Calculated properties

Measurements on FeP (Pnma) find a volume of 11.80 Å³/atom (diffraction). PET-OMat-S (machine-learned potential) predicts that murashkoite (FeP) has a volume per atom of 11.3 Å3/atom.
MACE-MPA-0 (machine-learned potential) predicts that tetragonal O₆Pb₂SbSc (P4/mmm) (-3% uniaxial strain parallel to [110]) has a volume per atom of 13.6 Å3/atom.
MEAM (force field) gives monoclinic Al₂Ni₃Ti₃ (Pm) ((001) in-plane biaxial strain of -1%) a volume per atom of 13.7 Å3/atom.
PBEsol predicts that marcasite-type RuAs2 (Pnnm) has a calculated minimum vertical band gap of 0.795 eV.